First-principles data

With GFN1-xTB (tight binding), we obtain for monoclinic W2Se in C2/m an atomic volume of 18.9 Å^3/atom.
With PBEsol, we obtain for monoclinic NbCrW4CN5 in Pm an atomic volume of 10.0 Å^3/atom.
With WC, we obtain for cubic BaBiO3 in Pm-3m an atomic volume of 16.9 Å^3/atom. In the lab, BaBiO3 (C2/m) shows a volume of 16.35 Å³/atom (diffraction).
Calculations on antiperovskite Ti3AlN (uniaxial strain ε = +2.4% along [001]) with MACE-MPA-0 (machine-learned potential) yield an atomic volume of 14.2 Å^3/atom.
With r2SCAN+D3(BJ), we obtain for monoclinic C5H8O3S2 in P2_1/c (pressure: 1 GPa) an atomic volume of 10.0 Å^3/atom. In the lab, C5H8O3S2 (P21/c) at ambient pressure shows a volume of 11.37 Å³/atom (150 K, diffraction).
Calculations on Pb4Mg2Se5Te in P-3m1 with HSE06 yield an atomic volume of 27.3 Å^3/atom.
Calculations on tetragonal Mo2Ru in I4/mmm with r2SCAN yield an atomic volume of 15.2 Å^3/atom.
With MS1, we obtain for GaAl3SbAs3 in P3m1 an atomic volume of 24.8 Å^3/atom.
Calculations on TaNbAsP in Cm with PET-MAD-S 1.6 (machine-learned potential) yield an atomic volume of 16.7 Å^3/atom.
Calculations on rhombohedral IrCu6 in R-3m with r2SCAN yield an atomic volume of 12.0 Å^3/atom.
With rVV10, we obtain for monoclinic ordered InSe1.25S0.75 in Cm (Cm ordered phase, 40% dissimilar pairs) an atomic volume of 26.0 Å^3/atom.
With r2SCAN, we obtain for monoclinic YInN2 in C2/m an atomic volume of 13.7 Å^3/atom.